Simulation summary

BiCs2I6In (Fm-3m, no. 225), biaxially strained by +3% in the (111) plane / vdW-DF-cx / calculated direct band gap: 0.808 eV
ordered Y3Sc0.5In0.5N4 (P2/m, no. 10) / evGW@r²SCAN / calculated direct band gap: 1.195 eV / median photon energy of the optical transitions: 5.740 eV
In3Al5P6As2 (R3m) / HSE / calculated direct band gap: 1.755 eV
HgAs2 (Pna21) / HSE / calculated direct band gap: 0.916 eV
CaPS3 (R-3, no. 148), +3% [1-100] uniaxial strain / MS0 / calculated direct band gap: 3.495 eV
BaAl2O4 (P6322), -1.2% biaxial strain in the (0001) plane / GGA-PBEsol / calculated direct band gap: 4.213 eV; vs measured: BaAl2O4 (P63): optical gap 6.5 eV (roughly, at 10 K, by ultraviolet excitation spectroscopy, on a powder)
rhombohedral silver bismuth diselenide (R-3m, no. 166), under 6 GPa / r²SCAN+rVV10 / calculated direct band gap: 1.098 eV
CO2 (Pnma) / LDA / calculated direct band gap: 6.618 eV